Cu6 S4 Se3 Te1 V2 [Cm, monoclinic], (001) biaxial strain, ε_∥ = +1%, ε_⊥ = 0 by DFT-r2SCAN -> calculated smallest direct gap 1.021 eV
orthorhombic LaTaO₄ by B3LYP -> calculated smallest direct gap 5.289 eV
C₁₆H₈N₂ [P1̄, triclinic], at a pressure of 0.5 GPa by non-SCC DFTB+LJ (tight binding) -> calculated smallest direct gap 2.156 eV
Na1 Nb1 O6 Pb1 Sr1 [F4̄3m, cubic] by DFT-HSE06 -> calculated smallest direct gap 3.509 eV
Mn6 S1 Te5 [R3, rhombohedral] by DFT-HSE06 -> calculated smallest direct gap 1.676 eV, largest atomic spin magnetic moment 4.544 Bohr magnetons
BaSrMgH6 [P3m1] by AM05 -> calculated smallest direct gap 2.836 eV
orthorhombic SiS2 [Ibam] by HSE06+D3 -> calculated smallest direct gap 4.503 eV, median optical excitation energy 8.827 eV
C12H12N2Te2 [P-1], at 1 GPa by r²SCAN+D3(BJ) (remark: doubtful: the cell isn't fully relaxed) -> calculated smallest direct gap 1.468 eV
BaGaBO4 [Pnma], on the lattice of PbGaBO4 by DFT-HSE06 -> calculated smallest direct gap 5.232 eV
KBa2BiO5 [Immm], -1.5% biaxial strain in the (010) plane, other dimensions held by DFT-HSE06 -> calculated smallest direct gap 3.303 eV, E_strain 5.731 meV per atom, mean in-plane stress (negative in compression) -3.389 GPa
Cl8 Ge3 [F4̄3c, cubic], at a pressure of 4 GPa by M05 -> calculated smallest direct gap 5.818 eV
Bi2TaNbO8 [P2/c] by DFT-HSE06 -> calculated smallest direct gap 4.585 eV
Li3 O4 Sb1 [I4/mmm, tetragonal] by GW (G₀W₀@r²SCAN) -> calculated smallest direct gap 4.590 eV
Ca3Mg2Cu2P4 [P-3m1] by DFT-HSE06 -> calculated smallest direct gap 2.031 eV, median optical excitation energy 4.536 eV
CaRuO4 [I41/amd], -3% biaxial strain in the (001) plane, other dimensions held by DFT-HSE06 -> calculated smallest direct gap 2.518 eV, largest atomic spin magnetic moment 0.785 Bohr magnetons
Si7 Sn1 [I4̄2m, tetragonal] by GW (G₀W₀@PBE) -> calculated smallest direct gap 1.076 eV
chalcopyrite CuInTe₂, biaxial ε_∥ = -2%, (001) plane by DFT-r2SCAN -> calculated smallest direct gap 0.419 eV [experimental value: unstrained CuInTe2 (I-42d): band gap 0.95 eV]
GeBiSbTe4, sheet, +3.6% biaxial strain in its plane by HSEsol -> calculated smallest direct gap 0.506 eV
NaBaCdBi [F-43m] by DFT-HSE06 -> calculated smallest direct gap 0.654 eV
Ag1 C1 N1 [R3m, rhombohedral], biaxial ε_∥ = +1%, (112̄0) plane by evGW0@r²SCAN -> calculated smallest direct gap 6.663 eV
MgZn3S2Se2 [Cmm2] by DFT-HSE06 -> calculated smallest direct gap 2.984 eV, hole effective mass m_h* harmonically averaged over directions 0.434 m₀
Si2N2O [Cmc21] by DFT-HSE06 -> calculated smallest direct gap 6.618 eV, hole effective mass m_h* harmonically averaged over directions 2.106 m₀
C₂H₇NS [Cc, monoclinic], at a pressure of 3 GPa by HSEsol -> calculated smallest direct gap 5.151 eV
Cs1 F6 Hg1 In1 [P312, trigonal] by DFT-HSE06 -> calculated smallest direct gap 5.036 eV